First-principles data

compound; symmetry; case; theory; remark; result; measured
PbRu2ZrO6; P4/mmm, tetragonal; -; HSEsol; -; net moment 0.20 μB/atom; -
GdIr4As6; C2/c, monoclinic; -; PBE+U; -; "lattice constant a 8.800 Å; lattice constant b 8.682 Å; lattice constant c 11.07 Å; β of the conventional cell 91.30 °"; -
SrSiN2; P4/nmm, tetragonal; -; PBE; -; "density 4.614 g/cm³; mean distance to the nearest neighbour 1.996 Å; lattice constant a 3.673 Å; lattice constant c 7.667 Å; mean distance from the Si site to its 5 nearest neighbours 1.919 Å"; -
ferroelectric orthorhombic HfO2; -; ε_biax = +3% in the (001) plane; PBEsol; -; "energy relative to the unstrained cell 26.39 meV/atom; mean in-plane stress, positive in tension 12.18 GPa"; -
NbO2; I41/amd, tetragonal; -; r2SCAN; doubtful: it includes the strain energy of another functional's geometry; energy of formation -2.77 eV/atom; NbO2 (I41/a): formation enthalpy = -796.2 kJ/mol (298 K)
TiO2 (anatase); -; -; PBE+U; -; theoretical band gap 2.59 eV; band gap = 3.29 eV (anatase)
HfSe2; P21/c, monoclinic; -; PBE+D3(BJ); -; shortest distance from Hf to another atom 2.633 Å; -
MgZn2SSe2; P3m1, trigonal; at the lattice parameters of CdZn2SSe2; GW (G0W0 from PBE); -; theoretical smallest direct gap 2.530 eV; -
α-PbO2-type GeO2; Pbcn, orthorhombic; -; HSE06@PBE; -; theoretical smallest direct gap 3.125 eV; GeO2 (rutile, P42/mnm): band gap = 4.68 eV
Y2PCl3; P4/mmm, tetragonal; -; PET-MAD-S 1.6 (machine-learned potential); -; volume 27.2 Å³/atom; -
Y3In2BN6; P4mm, tetragonal; -; PBE; -; volume 13.5 Å³/atom; -
Si5CGe4; R3m; +3% biaxial strain in the (0001) plane; GFN1-xTB (tight binding); -; volume 21.4 Å³/atom; -
SnTiO2Se; Pmm2, orthorhombic; -; HSE06; -; theoretical band gap 0.00 eV; -
HfTa2C3; P21/m; -; PET-OMAD-S (machine-learned potential); -; bulk modulus 282 GPa; -
K2NiF4-type Sr2SnO4; I4/mmm, tetragonal; ε_biax = -0.5% in the (001) plane; PBEsol+D3; -; theoretical smallest direct gap 3.066 eV; unstrained Sr2SnO4 (Cmce): optical gap = 4.6 eV (roughly, at an unstated temperature, by optical absorption)
Sn2Pb4Se3Te3; Cm, monoclinic; -; LDA; doubtful: it includes the strain energy of another functional's geometry; energy of formation -0.39 eV/atom; -
WN; P63/mmc, hexagonal; -; PBE; -; "density of states within about 0.2 eV of the Fermi level 0.407 states/eV per atom; mean Fermi velocity 7.951 10⁵ m/s; shear modulus (Hill average) 233.3 GPa; Young's modulus (Hill average) 581.5 GPa; energy relative to the wurtzite structure -104.3 meV/atom"; WN (phase not stated): Young's modulus = 390 GPa (single crystal)
PbCd3Se2Te2; Pm, monoclinic; ε_biax = -2.4% in the (010) plane; PBE; -; "lattice constant a 7.642 Å; lattice constant b 4.708 Å; lattice constant c 15.41 Å; density 5.778 g/cm³; mean distance to the nearest neighbour 2.755 Å; shortest distance from Te to its first shell of neighbours 2.797 Å"; -
Ge3Si3N8; C2; -; HSE06@PBE; -; theoretical smallest direct gap 4.823 eV; -
Ca3BN3; P4/mmm; -; optB88-vdW; doubtful: it includes the strain energy of another functional's geometry; energy of formation -1.36 eV/atom; -
MgMnO2; C2/m, monoclinic; at the lattice parameters of CdMnO2; PBE; -; largest spin moment on one atom 4.466 μB; -
fcc Cu; -; biaxially strained by +1.6% in the (001) plane, cell otherwise fixed; PBE; -; "mean distance to the nearest neighbour 2.595 Å; shortest distance from Cu to its first shell of neighbours 2.595 Å; longest distance from Cu to its first shell of neighbours 2.616 Å"; -
Pb2Bi2O5; P21/c, monoclinic; -; PBEsol; -; energy of formation -1.08 eV/atom; -
Ta2O5; Pmm2, orthorhombic; -; HSE06@PBE; -; theoretical band gap 3.80 eV; Ta2O5 (phase not stated): band gap = 4.2 eV (300 K)